Relaxed structures from a DFT study of Br on F's site in YF3 (Pnma)

They can include metastable forms and reference structures, such as a clean host or a free molecule. Learned potentials proposed many of the starting structures, and made any amorphous part.

A periodic cell (BrF71Y24, charge +1, atomic moments summing to 0.8 μB), relaxed in r2SCAN with forces of up to 0.11 eV/Å left:
96
Lattice="6.3732 -6.8609 4.3766 -6.3732 -6.8609 -4.3766 6.3732 0 -8.7532" pbc="T T T"
F 2.133 -6.429 -11.544
Y 2.337 -8.575 -10.693
F 1.053 -7.235 -9.242
Br 3.263 -5.147 -9.127
Y 5.537 -8.578 -9.022
Y 5.536 -1.717 -9.022
F 3.339 -8.507 -8.367
Y 0.65 -5.147 -8.314
F 5.292 -10.722 -8.213
F -1.148 -6.448 -8.217
F 5.406 -6.454 -8.11
F 5.407 -3.841 -8.11
F 8.506 -10.726 -7.168
F 2.156 -10.716 -7.088
F 8.497 -6.439 -7.122
F 8.497 -3.855 -7.122
F 2.164 -6.399 -7.006
F 2.164 -3.894 -7.006
F 6.523 -8.616 -6.937
F 0.137 -8.546 -6.939
F 6.523 -1.678 -6.937
Y 4.028 -12.008 -6.805
Y 4.199 -5.147 -6.518
Y 2.365 -8.581 -6.286
Y 8.711 -8.58 -6.317
Y 2.367 -1.713 -6.286
F -0.189 -5.147 -6.2
F 6.196 -12.008 -6.119
F 6.349 -5.148 -6.109
F 4.249 -9.854 -6.033
F -2.187 -7.285 -6.049
F 4.266 -7.316 -5.993
F 4.266 -2.979 -5.992
F 4.25 -0.441 -6.033
F 1.044 -9.874 -4.931
F 7.426 -9.921 -4.865
F -5.35 -7.291 -4.924
F 1.103 -7.303 -4.895
F 7.451 -7.328 -4.885
F -3.389 -5.147 -4.857
F 1.103 -2.992 -4.895
F 7.45 -2.966 -4.885
F 3.02 -12.007 -4.75
F 9.419 -5.146 -4.768
Y -0.831 -8.606 -4.693
Y 5.551 -8.586 -4.634
F 3.093 -5.147 -4.64
Y 5.551 -1.709 -4.634
Y 0.791 -12.008 -4.113
Y 0.895 -5.147 -4.11
Y 7.252 -5.147 -4.063
F -3.033 -8.566 -3.991
F 3.325 -8.583 -3.992
F 9.713 -8.648 -3.99
F -0.999 -6.455 -3.988
F -0.999 -3.84 -3.988
F 3.325 -1.712 -3.992
F -1.082 -10.727 -3.86
F 5.331 -6.419 -3.867
F 5.332 -3.876 -3.867
F 5.225 -10.707 -3.84
F 11.665 -6.433 -3.837
Y -2.317 -5.147 -2.892
F 2.067 -13.296 -2.736
F 2.067 -10.72 -2.736
F 2.13 -6.421 -2.69
F 8.53 -6.438 -2.711
F 2.13 -3.873 -2.691
F 0.113 -8.567 -2.6
F 6.511 -8.609 -2.562
F 0.113 -1.727 -2.6
Y 3.918 -12.009 -2.523
Y 4.041 -5.147 -2.427
Y 2.325 -8.579 -1.943
F -0.174 -5.147 -1.914
Y 2.325 -1.716 -1.943
F -0.187 -12.008 -1.798
F 6.245 -5.148 -1.818
F 4.186 -9.872 -1.673
F -2.154 -9.837 -1.652
F 4.24 -7.301 -1.686
F -2.132 -7.236 -1.694
F -2.132 -3.059 -1.693
F 4.24 -2.995 -1.686
F 1.043 -7.301 -0.553
F 7.418 -7.282 -0.554
F 1.043 -2.993 -0.553
F 1.023 -9.865 -0.547
F 3.056 -5.147 -0.391
Y 5.542 -8.55 -0.316
Y 0.86 -5.147 0.202
Y 0.762 -12.008 0.266
F 3.34 -8.591 0.386
F 5.291 -6.428 0.516
Y 3.996 -5.148 1.922
F 4.219 -7.319 2.725

A periodic cell (BrF71Y24, charge +3, atomic moments summing to 0.9 μB), relaxed in r2SCAN with forces of up to 0.19 eV/Å left:
96
Lattice="6.3732 -6.8609 4.3766 -6.3732 -6.8609 -4.3766 6.3732 0 -8.7532" pbc="T T T"
F 2.144 -6.38 -11.315
Y 2.335 -8.606 -10.494
F 4.251 -7.29 -10.205
Br 3.52 -4.394 -9.606
F 1.007 -7.295 -9.061
Y 5.547 -8.604 -8.934
Y 5.583 -1.597 -8.906
F 2.9 -5.846 -8.497
F 3.294 -8.582 -8.284
Y 0.616 -5.154 -8.322
F 5.331 -13.261 -8.154
F -1.19 -6.468 -8.187
F 5.319 -3.83 -8.161
F 5.32 -10.737 -8.147
F 5.412 -6.384 -8.089
F 8.434 -6.362 -7.061
F 8.537 -3.783 -7.148
F 2.101 -10.77 -6.987
F 8.542 -10.652 -7.041
F 2.146 -4.02 -6.951
F 6.489 -8.586 -6.87
Y 4.006 -12.027 -6.763
F 0.109 -8.525 -6.78
F 6.539 -1.679 -6.849
Y 4.176 -5.196 -6.529
Y 2.384 -8.68 -6.258
Y 8.637 -8.444 -6.299
F -0.289 -5.058 -6.254
Y 2.324 -1.721 -6.294
F 6.22 -12.029 -6.07
F 1.828 -6.498 -6.11
F 6.288 -5.054 -6.052
F 4.253 -9.886 -6.023
F -2.275 -7.328 -5.974
F 4.241 -7.346 -6.031
F 4.258 -2.993 -6.013
F 4.229 -0.465 -6.032
F 1.036 -2.931 -4.864
F 7.392 -9.899 -4.796
F 1.051 -9.825 -4.822
F -5.268 -7.286 -4.831
F 7.399 -7.297 -4.829
F -3.394 -5.232 -4.802
F 7.422 -2.993 -4.785
F 2.968 -12.031 -4.721
Y -0.915 -8.848 -4.75
F 9.385 -5.141 -4.678
Y 5.511 -8.594 -4.588
F 3.249 -4.976 -4.58
Y 5.501 -1.734 -4.596
Y 1.041 -5.064 -4.375
F -0.382 -6.758 -4.261
Y 0.744 -12.077 -4.067
F 9.709 -8.658 -3.989
F 3.234 -8.596 -4.046
Y 7.193 -5.149 -3.995
F 3.277 -1.746 -4.012
F 5.173 -10.723 -3.862
F -1.036 -4.119 -3.945
F -1.145 -10.82 -3.83
F 5.283 -6.426 -3.839
F -2.761 -8.185 -3.673
F 5.329 -3.806 -3.698
Y -2.081 -5.94 -3.157
F 2.072 -6.516 -2.935
F 2.02 -13.325 -2.719
F 2.003 -10.763 -2.686
F 8.488 -6.46 -2.658
F 1.991 -3.944 -2.68
F 0.053 -8.647 -2.575
F 0.007 -1.71 -2.553
Y 3.865 -12.009 -2.527
F 6.46 -8.635 -2.537
Y 3.974 -5.202 -2.403
Y 2.193 -1.738 -2.065
Y 2.253 -8.612 -1.96
F -0.265 -5.353 -1.871
F -0.193 -12.041 -1.721
F 4.158 -7.348 -1.685
F 6.175 -5.142 -1.746
F -2.041 -2.943 -1.732
F -2.154 -9.872 -1.558
F 4.113 -9.897 -1.632
F 3.985 -3.043 -1.569
F 1.053 -7.321 -0.54
F 7.346 -7.322 -0.514
F 1.006 -2.959 -0.529
F 1.058 -9.871 -0.447
F 2.991 -5.233 -0.412
Y 5.434 -8.614 -0.275
Y 0.858 -5.146 0.151
Y 0.813 -11.98 0.349
F 3.311 -8.553 0.47
F 5.231 -6.475 0.566
Y 3.983 -5.146 2.021
F 4.186 -7.282 2.817

A periodic cell (BrF71Y24), relaxed in r2SCAN:
96
Lattice="6.3732 -6.8609 4.3766 -6.3732 -6.8609 -4.3766 6.3732 0 -8.7532" pbc="T T T"
F 2.127 -6.398 -11.46
Y 2.345 -8.571 -10.701
F 1.039 -7.371 -9.275
F 3.084 -5.279 -9.054
Y 5.54 -1.689 -9.074
Y 5.517 -8.573 -9.048
F 3.342 -8.61 -8.359
Y 0.775 -5.407 -8.309
F 5.292 -3.866 -8.284
F 5.36 -13.267 -8.226
F 5.337 -10.732 -8.211
F -1.125 -6.531 -8.172
F 5.364 -6.435 -8.235
F 3.66 -1.599 -8.069
F 8.53 -10.688 -7.217
F 8.513 -6.295 -7.177
F 2.161 -10.764 -7.081
F 8.515 -3.812 -7.137
F 0.148 -8.585 -6.96
F 6.486 -8.598 -7.005
F 2.161 -6.58 -7.049
F 6.522 -1.731 -6.969
Y 4.062 -12.04 -6.807
Y 4.06 -5.194 -6.82
F 2.118 -4.132 -6.764
Y 8.696 -8.412 -6.689
Y 2.355 -8.652 -6.283
Y 2.382 -1.737 -6.271
F -0.192 -5.231 -6.163
F 6.246 -5.079 -6.214
F 6.226 -12.051 -6.081
F 4.263 -9.876 -6.003
F -2.17 -7.29 -6.02
F 4.272 -7.324 -6.048
F 4.245 -3.063 -5.997
F 4.238 -0.414 -5.936
F 7.389 -7.179 -5.069
F 1.031 -9.867 -4.912
F -5.296 -7.282 -4.92
F 1.04 -7.307 -4.892
F 1.036 -2.987 -4.883
F 7.459 -3.018 -4.912
F 3.035 -11.993 -4.758
F -3.348 -5.153 -4.809
F 9.437 -5.121 -4.799
Y -0.856 -8.554 -4.659
F 3.109 -5.232 -4.667
Y 5.529 -1.788 -4.664
Br 7.873 -9.799 -4.607
Y 5.468 -8.52 -4.594
Y 0.819 -12.011 -4.133
Y 7.248 -5.152 -4.132
Y 0.833 -5.146 -4.114
F -3.046 -8.572 -3.99
F 3.273 -8.573 -4.026
F 3.309 -1.764 -3.999
F -1.059 -10.704 -3.865
F 5.34 -6.41 -3.865
F -1.079 -3.847 -3.865
F 5.319 -10.778 -3.827
F -1.074 -6.407 -3.833
F 5.355 -3.876 -3.836
F 8.524 -6.463 -2.752
F 2.111 -13.289 -2.736
F 2.092 -10.716 -2.736
F 2.068 -6.419 -2.686
F 2.112 -3.86 -2.726
F 0.112 -8.551 -2.574
F 0.128 -1.683 -2.606
Y 3.972 -12.004 -2.471
F 6.433 -8.5 -2.478
Y 4.015 -5.137 -2.481
Y -2.366 -5.113 -2.422
Y 2.32 -8.565 -1.973
Y 2.342 -1.709 -1.947
F -0.146 -12.006 -1.827
F 6.229 -5.16 -1.805
F -0.159 -5.122 -1.819
F 4.225 -9.856 -1.725
F -2.128 -9.845 -1.674
F -2.146 -7.288 -1.665
F 4.221 -7.278 -1.746
F 4.235 -2.983 -1.683
F -2.202 -2.91 -1.711
F 1.045 -9.841 -0.557
F 1.054 -2.974 -0.563
F 1.09 -7.315 -0.48
F 7.467 -7.283 -0.528
F 3.044 -5.103 -0.433
Y 5.565 -8.56 -0.343
Y 0.847 -12.004 0.238
F 3.357 -8.549 0.192
Y 0.825 -5.081 0.218
F 5.294 -6.425 0.493
Y 4.036 -5.088 1.898
F 4.171 -7.252 2.682

A periodic cell (BrF71Y24, charge +2), relaxed in r2SCAN with forces of up to 0.19 eV/Å left:
96
Lattice="6.3732 -6.8609 4.3766 -6.3732 -6.8609 -4.3766 6.3732 0 -8.7532" pbc="T T T"
F 2.143 -6.363 -11.395
Y 2.372 -8.541 -10.616
F 0.897 -7.286 -9.299
Br 1.054 -4.165 -9.168
Y 5.574 -8.591 -8.972
F 3.571 -5.131 -9.033
Y 5.609 -1.698 -9.033
F 3.35 -8.738 -8.389
F 5.314 -10.758 -8.302
F -1.36 -6.422 -8.334
F 5.495 -3.799 -8.153
F 5.427 -13.271 -8.135
F 5.514 -6.505 -8.127
Y 0.502 -6.248 -7.35
F 1.931 -3.925 -7.367
F 2.527 -6.699 -7.312
F 8.627 -10.632 -7.181
F 0.217 -8.446 -7.17
F 2.108 -10.751 -7.105
F 8.557 -3.809 -7.076
F 8.531 -6.369 -7.012
Y 3.991 -12.027 -6.902
Y 4.151 -5.191 -6.892
F 6.517 -1.723 -6.941
F 6.604 -8.773 -6.818
F 6.365 -11.673 -6.264
Y 2.467 -8.732 -6.254
Y 8.81 -8.485 -6.321
Y 2.282 -1.674 -6.315
F 6.279 -5.146 -6.151
F 4.087 -3.045 -6.158
F 4.21 -0.465 -6.157
F 4.299 -9.922 -6.078
F 4.35 -7.365 -6.032
F -2.024 -7.213 -6.048
F -0.437 -4.944 -5.957
F 0.927 -7.101 -5.237
F 2.745 -5.147 -5.119
F 0.942 -9.751 -4.982
F 2.917 -11.957 -4.868
F 7.394 -7.426 -4.852
F -5.271 -7.263 -4.91
F 1.04 -2.984 -4.934
F 7.4 -3.025 -4.919
F -3.342 -5.169 -4.798
Y 5.454 -1.832 -4.844
F 9.431 -5.149 -4.723
Y 5.452 -8.559 -4.576
Y -0.911 -8.529 -4.503
Y 0.785 -11.981 -4.15
F 3.205 -8.517 -4.06
Y 7.188 -5.168 -4.127
F 3.304 -1.708 -4.072
F 9.594 -8.636 -4.045
F -3.068 -8.498 -3.968
Y 0.82 -5.028 -3.953
F -1.071 -10.705 -3.861
F 5.264 -6.394 -3.856
F 5.231 -3.88 -3.92
F 4.943 -10.548 -3.761
F -1.01 -6.39 -3.759
F -1.066 -3.788 -3.751
F 2.098 -13.269 -2.766
F 2.017 -10.625 -2.784
F 2.195 -6.379 -2.798
F 2.257 -3.816 -2.753
F 8.472 -6.434 -2.75
F 6.501 -8.622 -2.601
F 0.185 -8.493 -2.571
F 0.193 -1.682 -2.582
Y 3.817 -11.876 -2.492
Y -2.318 -5.124 -2.39
Y 4.079 -5.109 -2.363
Y 2.346 -8.498 -1.903
F 6.26 -5.102 -1.853
Y 2.404 -1.654 -1.943
F -0.106 -11.99 -1.823
F -0.056 -5.095 -1.77
F -2.061 -9.804 -1.714
F 4.276 -7.28 -1.692
F 4.314 -2.913 -1.658
F -2.099 -7.3 -1.603
F -2.083 -2.932 -1.629
F 4.109 -9.81 -1.535
F 7.376 -7.265 -0.573
F 1.143 -2.959 -0.57
F 1.079 -9.82 -0.538
F 1.13 -7.26 -0.511
F 3.084 -5.125 -0.367
Y 5.519 -8.551 -0.233
Y 0.899 -11.974 0.218
Y 0.921 -5.103 0.288
F 3.359 -8.426 0.432
F 5.294 -6.392 0.522
Y 4.064 -5.093 1.968
F 4.305 -7.226 2.784

A periodic cell (BrF71Y24, charge +4), relaxed in r2SCAN with forces of up to 0.26 eV/Å left:
96
Lattice="6.3732 -6.8609 4.3766 -6.3732 -6.8609 -4.3766 6.3732 0 -8.7532" pbc="T T T"
F 2.1 -6.354 -11.411
Y 2.337 -8.536 -10.642
F 0.868 -7.323 -9.264
F 3.063 -4.912 -9.192
Br 1.193 -4.396 -9.141
Y 5.567 -1.721 -9.068
Y 5.544 -8.57 -8.99
F -1.331 -6.323 -8.367
F 3.373 -8.745 -8.329
F 5.403 -13.276 -8.154
F 5.318 -10.734 -8.237
F 5.356 -6.439 -8.196
F 5.311 -3.868 -8.242
F 1.787 -4.021 -7.357
F 2.515 -6.642 -7.346
Y 0.438 -6.449 -7.222
F 2.155 -10.753 -7.051
F 0.203 -8.589 -7.123
F 8.525 -6.361 -7.061
F 8.53 -3.795 -7.089
F 8.503 -10.694 -6.991
F 6.476 -1.787 -6.963
Y 4.012 -12.028 -6.881
Y 4.153 -5.194 -6.783
F 6.583 -8.778 -6.692
Y 8.816 -8.44 -6.383
F 6.383 -11.767 -6.213
Y 2.511 -8.767 -6.213
F 6.283 -5.126 -6.179
F 4.022 -3.047 -6.174
F 4.232 -0.462 -6.158
F -1.93 -7.185 -6.084
F 4.325 -7.344 -6.04
F -0.419 -4.959 -5.984
F 4.343 -9.953 -5.898
F 0.98 -7.177 -5.183
F 2.737 -5.161 -5.093
F 1.062 -2.973 -4.978
F 0.987 -9.772 -4.903
F -5.302 -7.277 -4.912
F 7.427 -7.321 -4.871
F 7.414 -3.018 -4.908
Y 5.439 -1.873 -4.872
F 2.997 -11.874 -4.739
F -3.3 -5.093 -4.747
F 9.438 -5.124 -4.724
Y 5.498 -8.402 -4.578
Y -0.902 -8.573 -4.47
Y 0.782 -11.976 -4.112
F 9.488 -8.729 -4.092
Y 7.22 -5.118 -4.103
F 3.324 -1.668 -4.057
F 5.91 -10.683 -4.012
F 3.287 -8.566 -4.017
F -3.075 -8.458 -3.997
F 5.204 -3.888 -3.951
F -1.089 -10.72 -3.87
F 5.252 -6.327 -3.881
Y 0.839 -5.004 -3.941
F -1.074 -3.783 -3.852
F -0.976 -6.411 -3.793
F 2.189 -6.385 -2.781
F 2.113 -13.25 -2.69
F 2.017 -10.643 -2.677
F 8.498 -6.397 -2.719
F 2.26 -3.803 -2.748
F 6.538 -8.531 -2.622
F 0.194 -1.698 -2.606
Y 3.826 -11.894 -2.485
F 0.165 -8.507 -2.511
Y -2.308 -5.121 -2.55
Y 4.084 -5.09 -2.32
Y 2.349 -8.498 -1.872
Y 8.669 -8.474 -1.923
Y 2.394 -1.664 -1.929
F -0.137 -11.97 -1.828
F 4.274 -9.796 -1.847
F -0.113 -5.079 -1.804
F 6.277 -5.082 -1.845
F -2.083 -9.76 -1.726
F 4.282 -7.269 -1.695
F -2.104 -2.94 -1.726
F 4.316 -2.894 -1.655
F -2.174 -7.214 -1.585
F 1.084 -2.972 -0.566
F 1.082 -7.256 -0.465
F 7.409 -7.234 -0.534
F 1.082 -9.806 -0.443
F 3.042 -5.109 -0.362
Y 5.552 -8.533 -0.272
Y 0.857 -11.99 0.178
F 3.356 -8.564 0.329
Y 0.863 -5.085 0.275
F 5.277 -6.395 0.516
Y 4.03 -5.078 1.957
F 4.281 -7.228 2.77

A periodic cell (BrF71Y24, charge -2), relaxed in r2SCAN with forces of up to 0.21 eV/Å left:
96
Lattice="6.3732 -6.8609 4.3766 -6.3732 -6.8609 -4.3766 6.3732 0 -8.7532" pbc="T T T"
F 2.145 -6.425 -11.462
Y 2.376 -8.563 -10.677
F 1.022 -7.338 -9.309
Y 5.609 -8.571 -9.085
F 3.022 -5.191 -9.095
Y 5.57 -1.699 -9.039
F 3.348 -8.595 -8.434
Y 0.764 -5.33 -8.367
F 5.328 -6.434 -8.254
F 5.312 -3.865 -8.265
F 5.388 -13.274 -8.179
F 5.379 -10.693 -8.171
F -1.123 -6.532 -8.178
F 3.636 -1.646 -8.107
F 6.628 -8.461 -7.156
F 2.124 -10.789 -7.09
F 8.476 -10.729 -7.055
F 0.127 -8.541 -7.06
F 2.15 -6.542 -7.134
F 8.548 -3.866 -7.06
F 6.532 -1.757 -6.951
Y 4.072 -12.007 -6.803
Y 4.069 -5.211 -6.839
F 2.144 -4.098 -6.847
Y 8.743 -8.426 -6.617
Y 2.278 -8.659 -6.409
F 6.298 -5.082 -6.287
Y 2.343 -1.719 -6.301
F -0.201 -5.174 -6.201
F 6.251 -12.047 -6.102
F 4.201 -9.878 -6.071
F 4.16 -7.349 -5.993
F -2.181 -7.249 -5.978
F 4.221 -3.068 -6.005
F 4.242 -0.424 -5.968
F 7.892 -6.923 -5.234
F 0.811 -9.952 -5.114
F 0.977 -7.288 -4.994
F -5.281 -7.283 -4.909
F 1.017 -2.978 -4.94
F 7.482 -2.98 -4.904
F 3.005 -12.036 -4.783
F 3.079 -5.263 -4.759
F -3.313 -5.1 -4.733
F 9.59 -5.011 -4.708
Y 5.506 -1.798 -4.676
Y -0.878 -8.567 -4.65
Br 7.52 -9.564 -4.538
F 2.803 -8.977 -4.263
Y 0.828 -12.002 -4.162
Y 4.959 -8.521 -4.218
Y 0.825 -5.115 -4.164
Y 7.319 -5.129 -4.195
F 5.594 -6.407 -4.055
F -3.053 -8.585 -3.97
F 3.319 -1.736 -4.013
F 5.182 -10.882 -3.879
F 5.379 -3.915 -3.869
F -1.063 -3.849 -3.881
F -1.089 -10.741 -3.838
F -1.062 -6.388 -3.824
F 2.137 -3.841 -2.827
F 2.102 -13.311 -2.703
F 2.074 -10.771 -2.717
F 8.54 -6.455 -2.749
F 1.891 -6.35 -2.706
F 0.113 -8.584 -2.617
Y 4.023 -5.431 -2.592
F 0.145 -1.763 -2.554
Y 3.935 -12.025 -2.45
Y -2.364 -5.095 -2.426
F 6.343 -8.332 -2.32
Y 2.417 -8.444 -2.078
Y 2.378 -1.77 -1.946
F 4.276 -9.802 -1.827
F 6.197 -5.314 -1.797
F -0.203 -5.045 -1.787
F -0.142 -11.952 -1.718
F -2.093 -9.817 -1.687
F -2.125 -7.262 -1.678
F 4.287 -2.898 -1.718
F -2.19 -2.937 -1.649
F 4.04 -7.089 -1.069
F 1.067 -7.258 -0.585
F 2.95 -4.892 -0.583
F 1.079 -9.872 -0.539
F 7.517 -7.295 -0.462
F 1.076 -2.968 -0.518
Y 5.541 -8.533 -0.234
Y 0.877 -5.106 0.199
Y 0.861 -11.974 0.284
F 3.397 -8.862 0.314
F 5.461 -6.434 0.719
F 2.39 -6.364 1.311
Y 4.094 -5.095 1.969
F 4.245 -7.257 2.752

A periodic cell (BrF71Y24, charge -4), relaxed in r2SCAN with forces of up to 0.26 eV/Å left:
96
Lattice="6.3732 -6.8609 4.3766 -6.3732 -6.8609 -4.3766 6.3732 0 -8.7532" pbc="T T T"
F 2.166 -6.456 -11.5
Y 2.356 -8.618 -10.695
F 1.094 -7.356 -9.271
Y 5.433 -1.563 -9.332
Y 5.503 -8.583 -9.053
F 3.08 -5.305 -9.132
Y 0.854 -5.33 -8.425
F 3.347 -8.558 -8.326
F 5.215 -3.896 -8.339
F 5.341 -10.713 -8.154
F -1.029 -6.525 -8.196
F 5.384 -6.429 -8.24
F 3.843 -1.799 -7.862
F 8.531 -10.804 -7.234
Y 8.714 -8.362 -7.078
F 2.158 -6.541 -7.086
F 8.438 -3.76 -7.09
F 2.188 -10.711 -7.04
F 0.171 -8.597 -6.963
F 6.362 -8.552 -7.013
F 8.254 -6.191 -6.997
F 2.117 -4.082 -6.915
F 6.501 -1.708 -6.878
Y 4.029 -12.024 -6.846
Y 4.034 -5.166 -6.831
Y 2.358 -8.615 -6.276
Y 2.316 -1.747 -6.296
F 6.277 -12.113 -6.189
F -0.133 -5.221 -6.208
F 6.135 -4.95 -6.158
F 4.253 -9.869 -5.987
F -2.067 -7.312 -6.01
F 4.26 -7.291 -6.044
F 4.164 -3.109 -5.86
F 4.208 -0.372 -5.896
F 9.844 -7.326 -5.446
F 7.136 -7.094 -5
F 1.063 -9.817 -4.856
F -5.294 -7.278 -4.939
F 1.041 -7.276 -4.91
F 1.143 -3.026 -4.906
Br 7.975 -9.674 -4.803
F 3.026 -5.261 -4.787
F -3.307 -5.2 -4.835
F 7.457 -2.988 -4.836
F 3.066 -11.993 -4.731
F 9.437 -4.994 -4.676
Y 5.532 -1.78 -4.7
Y -0.807 -8.579 -4.597
Y 5.486 -8.508 -4.562
F 3.24 -8.543 -4.1
Y 0.887 -5.083 -4.111
Y 7.236 -5.125 -4.11
Y 0.774 -12.084 -4.026
F 5.443 -10.846 -3.994
F -3.031 -8.54 -4.003
F -1.041 -3.916 -3.954
F 11.696 -6.382 -3.911
F 3.387 -1.715 -3.897
F -1.029 -6.427 -3.831
F 5.209 -6.38 -3.8
F 5.311 -3.853 -3.776
F -0.993 -10.616 -3.716
F 8.558 -6.479 -2.785
F 2.205 -13.338 -2.707
F 2.079 -10.778 -2.699
F 2.115 -6.441 -2.698
F 2.278 -3.903 -2.707
F 6.535 -8.455 -2.596
F 0.375 -2.092 -2.606
Y 4.045 -12.021 -2.521
F 0.144 -8.466 -2.52
Y -2.331 -5.122 -2.507
Y 4.11 -5.208 -2.274
F 4.289 -9.908 -2.105
Y 2.357 -8.655 -2.032
F 6.463 -5.063 -1.95
F -2.153 -2.932 -1.886
Y 2.417 -1.752 -1.868
F 4.169 -7.442 -1.771
F -0.115 -5.123 -1.823
F -0.081 -11.828 -1.725
F -2.124 -7.255 -1.672
F -2.151 -9.771 -1.628
F 4.308 -3.03 -1.564
F 0.988 -9.844 -0.526
F 7.442 -7.27 -0.516
F 1.035 -2.922 -0.469
F 1.231 -7.396 -0.368
F 2.84 -5.088 -0.431
F 5.112 -5.937 -0.252
F 3.314 -9.199 -0.081
Y 5.399 -8.261 0.093
Y 0.841 -12.024 0.249
Y 0.781 -4.991 0.306
Y 4.13 -5.613 1.9

A periodic cell (BrF71Y24, charge -3, atomic moments summing to 0.8 μB), relaxed in r2SCAN with forces of up to 0.20 eV/Å left:
96
Lattice="6.3732 -6.8609 4.3766 -6.3732 -6.8609 -4.3766 6.3732 0 -8.7532" pbc="T T T"
F 2.142 -6.449 -11.497
Y 2.348 -8.636 -10.711
Y 5.386 -1.553 -9.34
F 1.11 -7.36 -9.248
Y 5.507 -8.592 -9.072
F 3.077 -5.314 -9.103
Y 0.849 -5.338 -8.407
F 3.358 -8.594 -8.332
F 5.272 -3.942 -8.299
F 5.345 -10.738 -8.21
F -1.036 -6.513 -8.186
F 5.412 -6.447 -8.245
F 3.86 -1.85 -7.816
F 8.497 -10.787 -7.242
F 8.384 -3.74 -7.156
F 2.164 -6.53 -7.06
F 8.302 -6.2 -7.053
F 2.127 -10.744 -6.988
F 6.394 -8.604 -7.032
Y 8.742 -8.384 -7.004
Y 4.039 -12.018 -6.851
F 0.159 -8.596 -6.941
F 6.503 -1.689 -6.859
Y 4.069 -5.156 -6.839
F 2.117 -4.097 -6.841
Y 2.37 -8.602 -6.299
Y 2.337 -1.744 -6.271
F 6.26 -12.086 -6.16
F -0.143 -5.217 -6.189
F 4.267 -7.286 -6.054
F 6.145 -4.986 -6.114
F 4.252 -9.864 -6.015
F -2.087 -7.287 -6.028
F 4.208 -0.36 -5.896
F 4.182 -3.126 -5.829
F 9.722 -7.358 -5.326
F 7.144 -7.098 -5.036
F 1.108 -9.804 -4.863
F -5.299 -7.271 -4.932
F 1.044 -7.286 -4.906
F 1.011 -2.991 -4.909
F 3.11 -11.956 -4.754
F -3.31 -5.175 -4.837
F 7.471 -2.999 -4.831
Br 7.974 -9.683 -4.745
F 3.058 -5.231 -4.69
F 9.417 -4.974 -4.663
Y 5.547 -1.766 -4.71
Y -0.834 -8.585 -4.639
Y 5.509 -8.506 -4.605
Y 0.89 -11.966 -4.148
F 3.286 -8.526 -4.073
Y 0.843 -5.111 -4.124
Y 7.213 -5.139 -4.097
F -3.042 -8.538 -4.024
F 5.425 -10.811 -3.948
F -1.058 -6.424 -3.853
F 11.689 -6.367 -3.897
F -1.079 -3.895 -3.91
F 3.361 -1.728 -3.931
F -0.962 -10.657 -3.843
F 5.217 -6.399 -3.795
F 5.344 -3.839 -3.77
F 8.542 -6.471 -2.776
F 2.21 -13.275 -2.745
F 2.181 -10.715 -2.745
F 2.065 -6.425 -2.701
F 2.15 -3.854 -2.731
F 0.337 -1.762 -2.686
F 0.134 -8.472 -2.57
F 6.505 -8.409 -2.569
Y 4.064 -11.99 -2.495
Y -2.367 -5.151 -2.474
Y 4.011 -5.136 -2.427
F 4.39 -9.833 -1.966
Y 2.335 -8.599 -2.045
F 0.037 -12.003 -1.891
F -0.134 -5.154 -1.856
F 6.3 -5.111 -1.86
Y 2.39 -1.696 -1.899
F -2.188 -3.027 -1.782
F -2.136 -9.81 -1.676
F -2.142 -7.278 -1.672
F 4.138 -7.287 -1.644
F 4.248 -3.001 -1.632
F 0.954 -9.895 -0.64
F 0.985 -2.928 -0.599
F 7.509 -7.256 -0.523
F 2.962 -5.126 -0.475
F 1.216 -7.405 -0.399
F 3.236 -9.139 -0.091
Y 5.423 -8.472 -0.142
Y 0.848 -12.028 0.216
Y 0.834 -5.012 0.23
F 5.423 -6.235 0.262
Y 4.167 -5.671 2.076
